Simulation summary

| crystal | space group | system | functional | calculated bandgap energy [eV] | experimental value |
|---|---|---|---|---|---|
| MAX-phase V2CGe(11-20) | - | 5.9 Å slab | HSE | 0.00 | bulk V2CGe (MAX phase, P63/mmc): band gap 0 eV (a metal, no gap) |
| AlCu6(0001) | R-3m | 14.3 Å slab | BEEF-vdW | 0.00 | - |
| HgCd4Te5 | I-4m2 | - | HSE12s | 1.20 | HgCd4Te5 (alloy, F-43m): band gap 1.05 eV (300 K, optical transmission) |
| ZrMo4 | - | (100) film, about 7 Å thick ({210} on the underlying cubic axes) | vdW-DF2 | 0.00 | - |
| HgCd4Se2Te3(010) | R3m | 6.7 Å slab | r²SCAN | 1.64 | - |
| MoW2Nb(110) | F-43m | 9.0 Å slab | HSE12 | 0.00 | - |
| LiCN4H2O | P-1 | 2D sheet, 2-layer slab | HSE12 | 5.94 | - |
| Ru2Co | P-3m1 | (0001) surface, 12.6 Å film | HSE | 0.00 | - |
| Ta2Zr4SiC4 | C2/m | - | BEEF-vdW | 0.00 | - |
| AlPdMg4 | - | (100)-oriented film, thickness t ≈ 10 Å | HSE | 0.00 | - |
| GaScO3(001) | C2/c | 10.6 Å slab | GGA-PBEsol | 3.08 | - |
| Sc2TeSe | P-6m2 | (11-20) surface, 3.9 Å film | HSE | 0.00 | - |
| CuCr2C | Pmmn | - | LDA | 0.00 | - |
| AlFe2(110) | I4/mmm | 10.1 Å slab | HSE | 0.00 | - |
| dittmarite-type KH2NiPO5(100) | - | 11.0 Å slab | HISS | 5.59 | - |
| Al3Cu2Ru | P4/mmm | - | r2SCAN+rVV10 | 0.00 | - |